First-principles data

PBEsol gives orthorhombic TaSbO5 (Pmc21, no. 26) a lowest optical phonon at the zone centre (negative if imaginary) of 26.36 cm⁻¹.
HSE06@PBE predicts that orthorhombic BaO (Pbcm, no. 57) (on the lattice of PbO) has a calculated band gap of 3.1 eV. In experiments on unstrained BaO (Fm-3m), the band gap is 4.2 eV (single crystal).
optB86b-vdW gives trigonal HfTiTaN3 (P3m1, no. 156) (remark: doubtful: it includes the strain energy of another functional's geometry) a formation energy of -1.7 eV per atom.
PBEsol gives TiGeSi (F222) (+0.5% biaxial strain in the (001) plane) a longest distance from Si to its first shell of neighbours of 2.826 Å and a strain normal to the (001) plane of -0.179 %.
r2SCAN+rVV10 predicts that monoclinic Si4CSn3 (Pm, no. 6) (at 0.5 GPa) (remark: doubtful: the k-mesh, or the interpolation on it, may be too coarse) has a density of states within about 0.2 eV of the Fermi level of 0.185 states/eV per atom.
PBE gives orthorhombic SrTiO3 (Amm2, no. 38) (remark: without LO-TO splitting) a highest zone-center phonon of 543 cm⁻¹. Experiment gives SrTiO3 (cubic perovskite, Pm-3m) a highest zone-centre phonon of 544 cm⁻¹ (single crystal, 300 K, infrared ellipsometry).
PBEsol gives hexagonal CuSe (+2% biaxial strain in the (0001) plane) a strain normal to the (0001) plane of -0.826 %.
PBE gives tetragonal SnSi7Ge8 (P-4m2, no. 115) a calculated band gap of 0.3 eV.